{"compound": "dimanganese arsenide", "space_group": "P4/nmm", "method": "WC", "net spin moment [μB per atom]": 1.66}
{"compound": "ordered Ga0.2Al0.8As", "space_group": "Cm", "system": "S_As (next to 3 Al and 1 Ga), 1 of 15 replaced", "method": "r²SCAN", "remark": "doubtful: it includes the strain energy of another functional's geometry", "substitution energy [eV]": 0.54}
{"compound": "Hf2ZrMoO8", "space_group": "Amm2", "system": "neutral O vacancy (site 4 of 6), 24-atom cell", "method": "WC", "total magnetization of the cell [μ_B]": 5.997, "largest on-site spin moment [μ_B]": 2.388}
{"compound": "(100)-oriented Mo3Nb2 surface", "space_group": "C2/m", "system": "film 19.4 angstroms in thickness", "method": "r2SCAN+rVV10", "remark": "doubtful: it includes the strain energy of another functional's geometry", "γ_surf [J/m^2]": 3.40}
{"compound": "Zn4S3Se", "space_group": "P3m1", "system": "(11-20) surface, 5.7 Å film", "method": "revPBE", "remark": "doubtful: it includes the strain energy of another functional's geometry", "γ_surf [J/m^2]": 0.37}
{"compound": "Pt2Mo", "space_group": "Immm", "method": "r²SCAN", "DOS near E_F (about ±0.4 eV) [states/eV per atom]": 0.578}
{"compound": "Ni", "space_group": "Fm-3m", "method": "GGA-PBE", "net spin moment [μB per atom]": 0.63, "experiment": "saturation moment per atom = 0.6 μB (bulk)"}
{"compound": "zinc aluminate spinel", "system": "neutral Al_Zn, 28-atom cell, chemical potentials of the pure elements", "method": "GGA-PBE", "formation enthalpy [eV]": -0.35}
{"compound": "B2CTe", "space_group": "R3m", "method": "rev-vdW-DF2", "unit-cell parameter a [angstrom]": 3.085, "c [angstrom]": 18.36}
{"compound": "molysite (iron trichloride)", "space_group": "R-3", "method": "r2SCAN+rVV10", "remark": "not the ground state", "calculated bandgap [eV]": 1.31}
{"compound": "ordered Ga1.5Al0.5O3", "space_group": "R3", "system": "neutral v_Ga (site 3 of 3), cell size N_atoms = 40", "method": "PW91", "total magnetization of the cell [μ_B]": 3, "largest on-site spin moment [μ_B]": 0.282}
{"compound": "(100)-oriented AlIn2N3 surface", "space_group": "Cmc2_1", "system": "film 5.1 angstroms in thickness", "method": "HSE06@PBE", "calculated lowest direct bandgap [eV]": 1.347}
{"compound": "ordered PbTe0.25Se0.75", "space_group": "Pm-3m", "method": "PET-OMat-S (machine-learned potential)", "ΔE_mix vs. Fm-3m PbSe and Fm-3m PbTe [meV/atom]": 21.66}
{"compound": "(0001)-oriented alpha-quartz silicon(IV) oxide surface", "space_group": "P3_121", "system": "film 7.3 angstroms in thickness", "method": "GGA-PBEsol", "IP [eV]": 8.49, "experiment": "SiO2 (amorphous): ionisation energy = 9.4 eV"}
{"compound": "(111)-oriented Co3Fe surface", "space_group": "Pm-3m", "system": "film 6.0 angstroms in thickness", "method": "r²SCAN", "γ_surf [J/m^2]": 2.47}
{"compound": "orthorhombic GeS", "space_group": "Pnma", "system": "sheet, 3 layers", "method": "HSE03", "calculated lowest direct bandgap [eV]": 1.819, "experiment": "bulk GeS (Pnma): smallest direct gap = 1.6 eV (single crystal, room-temperature absorption)"}
{"compound": "BaPbS2", "space_group": "R-3m", "method": "GGA-PBEsol", "unit-cell parameter a [angstrom]": 4.352, "c [angstrom]": 21.15}
{"compound": "Mg3Al2O6", "space_group": "R3m", "system": "Ga substituting for Mg (site 2 of 3), 1 in 12", "method": "GGA-PBE", "remark": "doubtful: it includes the strain energy of another functional's geometry", "substitution energy [eV]": 3.20}
{"compound": "Hf3Ge2", "space_group": "P4/mbm", "system": "Al_Ge, 1 of 12 replaced", "method": "LAK", "DOS near E_F (about ±0.4 eV) [states/eV per atom]": 0.561}
{"compound": "Sn2GeTe5Se", "system": "sheet", "method": "MACE-MPA-0 (machine-learned potential)", "ΔH_f [eV/atom]": -0.08}
{"compound": "Al2YLaO6", "space_group": "Imm2", "system": "Sr_La, 1 of 4 replaced", "method": "GGA-PBEsol", "unit-cell parameter a [angstrom]": 5.280, "lattice parameter b [angstrom]": 7.474, "c [angstrom]": 5.320, "average distance from the impurity site to the 12 nearest atoms [angstrom]": 2.693, "change in average atomic volume [%]": -0.084}
{"compound": "(010)-oriented aluminum orthoniobate surface", "space_group": "Pbcn", "system": "film 16.9 angstroms in thickness", "method": "r2SCAN+rVV10", "calculated bandgap [eV]": 3.12}
{"compound": "(100)-oriented ordered ZnS0.8Se0.2 surface", "space_group": "Imm2", "system": "film 3.8 angstroms in thickness", "method": "LDA", "remark": "doubtful: it includes the strain energy of another functional's geometry", "γ_surf [J/m^2]": 0.51}
{"compound": "(100)-oriented zinc monoxide surface", "space_group": "P4_2/mnm", "system": "film 5.6 angstroms in thickness", "method": "GGA-PBE", "IP [eV]": 5.20, "experiment": "ZnO (P63mc): ionisation energy = 8 eV (approximate)"}
{"compound": "MnP2SnSeS5", "system": "sheet", "method": "LDA", "remark": "doubtful", "IP [eV]": 5.28}
{"compound": "(001)-oriented rock-salt hafnium(III) nitride surface", "system": "film 9.0 angstroms in thickness", "method": "GGA-PBE", "E_vac − E_F [eV]": 2.11, "experiment": "HfN (Fm-3m): work function = 3.7 eV"}
{"compound": "TaNb3Mo2", "space_group": "P-3m1", "system": "(11-20) surface, 6.8 Å film", "method": "GGA-PBE", "E_vac − E_F [eV]": 4.68}
{"compound": "molybdenum diarsenide", "space_group": "C2/m", "method": "GGA-PBE", "DOS near E_F (about ±0.2 eV) [states/eV per atom]": 0.344}
{"compound": "rock-salt NaBr", "space_group": "Fm-3m", "system": "(110) surface, 10.6 Å film", "method": "SCAN", "electron affinity (EA) [eV]": 1.95, "experiment": "NaBr (Fm-3m): electron affinity = 0.4 eV (experimental parameter quoted from the review by Poole et al.)"}
{"compound": "(100)-oriented ordered Hf0.5Zr0.5O2 surface", "space_group": "Pmmn", "system": "film 5.4 angstroms in thickness", "method": "GGA-PBE", "average nearest-neighbor distance [angstrom]": 2.068, "z_max − z_min of the slab's atomic positions [angstrom]": 3.975, "shortest interatomic distance d_min [angstrom]": 2.037}
{"compound": "ordered SnS0.5Te0.5", "space_group": "R-3m", "system": "P_S, 1 of 7 replaced", "method": "GGA-PBEsol", "substitution energy [eV]": 1.03}
{"compound": "(010)-oriented PdSeS surface", "space_group": "Pca2_1", "system": "film 5.7 angstroms in thickness", "method": "optB88-vdW", "remark": "doubtful: it includes the strain energy of another functional's geometry", "γ_surf [J/m^2]": 0.84}